Calculated properties

Task: estimate the GGA-PBE result for Zn2SnSiO6 (R3) (+1% biaxial strain in the (0001) plane).
Answer: lattice parameter a 5.186 Å, c 13.88 Å, crystallographic density Dx 5.755 g/cm^3, average nearest-neighbor distance ⟨dNN⟩ 1.899 Å, shortest bond length from Si to its first coordination sphere 1.800 Å and longest Si–X distance (X = first-shell neighbor) 1.884 Å

Q: What does GGA-PBE give for C2 Mo1 Si1 (P6_3mc, No. 186)?
A: The lattice parameter a is 3.114 Å, the c is 11.18 Å, the crystallographic density Dx is 5.237 g/cm^3, the average nearest-neighbor distance ⟨dNN⟩ is 1.937 Å, the shortest bond length from Si to its first coordination sphere is 1.885 Å and the longest Si–X distance (X = first-shell neighbor) is 1.955 Å.

In experiments on YTaO4 (M' monoclinic, P2/c), the density is 7.55 g/cm³ (lightly doped phosphor). In experiments on YTaO4 (P2/c), a = 5.108 Å (powder XRD, on the paper's own axes).
Q: What does GGA-PBEsol give for M'-yttrium orthotantalate (P2/c, No. 13) (-2% [001] uniaxial strain)?
A: The lattice parameter a is 5.129 Å, the b is 5.462 Å, the c is 5.181 Å, the crystallographic density Dx is 7.684 g/cm^3, the average nearest-neighbor distance ⟨dNN⟩ is 1.973 Å and the shortest bond length from Y to its first coordination sphere is 2.255 Å.

Q: What does GGA-PBE give for Ag3 Mn2 Pd3 (I4mm, No. 107) (+1.5% [001] uniaxial strain)?
A: The lattice parameter a is 3.976 Å, the c is 16.34 Å, the crystallographic density Dx is 9.676 g/cm^3, the average nearest-neighbor distance ⟨dNN⟩ is 2.770 Å, the shortest bond length from Mn to its first coordination sphere is 2.724 Å and the longest Mn–X distance (X = first-shell neighbor) is 3.004 Å.

Q: What does r2SCAN+D3(BJ) give for Br2 H2 K2 Sr1 (P4/mmm, No. 123) (at 8 gigapascals)?
A: The lattice parameter a is 4.298 Å, the c is 8.896 Å, the crystallographic density Dx is 3.311 g/cm^3, the average nearest-neighbor distance ⟨dNN⟩ is 2.613 Å, the shortest bond length from Sr to its first coordination sphere is 2.149 Å and the longest Sr–X distance (X = first-shell neighbor) is 2.149 Å.

Task: estimate the DFT-LDA result for Au1 C2 Mn1 O6 (R-3, No. 148) (at 10 gigapascals).
Answer: lattice parameter a 4.730 Å, c 14.51 Å, crystallographic density Dx 6.588 g/cm^3, average nearest-neighbor distance ⟨dNN⟩ 1.452 Å, shortest bond length from O to its first coordination sphere 1.283 Å and longest O–X distance (X = first-shell neighbor) 1.283 Å

Task: estimate the GGA-PBE result for HfMoCo2Si2 (Pmc21) (-0.75% biaxial strain in the (001) plane).
Answer: lattice parameter a 3.660 Å, b 6.995 Å, c 6.255 Å, crystallographic density Dx 9.300 g/cm^3, average nearest-neighbor distance ⟨dNN⟩ 2.389 Å and shortest bond length from Si to its first coordination sphere 2.236 Å

Task: estimate the GGA-PBE result for Ir1 Pt2 Ru1 Si4 (Pm, No. 6) (at 12 gigapascals).
Answer: lattice parameter a 5.460 Å, b 3.316 Å, c 6.153 Å, crystallographic density Dx 11.86 g/cm^3, average nearest-neighbor distance ⟨dNN⟩ 2.398 Å and average Ir-site bond length (10 nearest neighbors) 2.635 Å

Task: estimate the GGA-PBE result for Al4 B1 Ga1 N6 (Cm, No. 8) (at 3 gigapascals).
Answer: lattice parameter a 11.21 Å, b 3.050 Å, c 7.178 Å, crystallographic density Dx 3.815 g/cm^3 and average nearest-neighbor distance ⟨dNN⟩ 1.789 Å

Task: estimate the rev-vdW-DF2 result for tungsten dioxydifluoride (Pmc2_1, No. 26) (biaxially strained by -2% in the (100) plane).
Answer: lattice parameter a 6.556 Å, b 3.809 Å, c 7.549 Å, crystallographic density Dx 4.472 g/cm^3, average nearest-neighbor distance ⟨dNN⟩ 1.823 Å and shortest bond length from W to its first coordination sphere 1.782 Å

When SrTiO3 (Pm-3m) is measured, a = 3.9 Å (cubic) and the density is 5.13 g/cm³ (synthetic).
Task: estimate the GGA-PBE result for cubic perovskite strontium titanium oxide.
Answer: lattice parameter a 3.941 Å, crystallographic density Dx 4.977 g/cm^3, average nearest-neighbor distance ⟨dNN⟩ 2.134 Å, shortest bond length from Sr to its first coordination sphere 2.787 Å and longest Sr–X distance (X = first-shell neighbor) 2.787 Å

Q: What does GGA-PBEsol give for As1 B3 Sb2 (Imm2, No. 44)?
A: The lattice parameter a is 3.592 Å, the b is 10.78 Å, the c is 5.088 Å, the crystallographic density Dx is 5.915 g/cm^3, the average nearest-neighbor distance ⟨dNN⟩ is 2.136 Å and the shortest bond length from B to its first coordination sphere is 2.066 Å.